Crystal  Space group  Case  Method  Theoretical energy band gap [eV]  lab value
BaSrAsI  R3m  -  DFT-HSE06  2.1  -
YPdAg4  #216  -  DFT-HSE06  0.0  -
GaAl5Sb5As  #8  -  r2SCAN+SOC  1.0  -
BeO2  Pa-3  -  rMS-RPBEl  4.4  -
CsAg2RhF6  #148  uniaxially strained by +1.6% along [11-20], zero transverse strain  r2SCAN+rVV10+SOC  2.1  -
AgIF6  #225  -  DFT-HSE06  3.2  -
Zr2NiGa3  #166  -  DFT-r2SCAN  0.0  -
HgSbP  #8  uniaxially strained by +1.6% along [010], zero transverse strain  HSE06+D3(BJ)  0.0  -
CaTiIr2Ge  #119  -  DFT-HSE06  0.0  -
Cd4SSe2Te  Pmm2  -  DFT-HSE06  1.4  -
SrNiSi2  #160  -  r2SCAN+rVV10  0.0  -
Sn3Ge5  #215  -  SOGGA  0.0  -
TiTa5C6  P-3m1  -  DFT-HSE06  0.0  -
RaAg2Cl6  #71  -  DFT-r2SCAN  0.0  -
chalcopyrite AgAlTe2  -  -  HSEsol  2.0  band gap 2.3 eV
Al3NPAs  #44  (001) in-plane biaxial strain of -2%  PBEsol0  1.4  -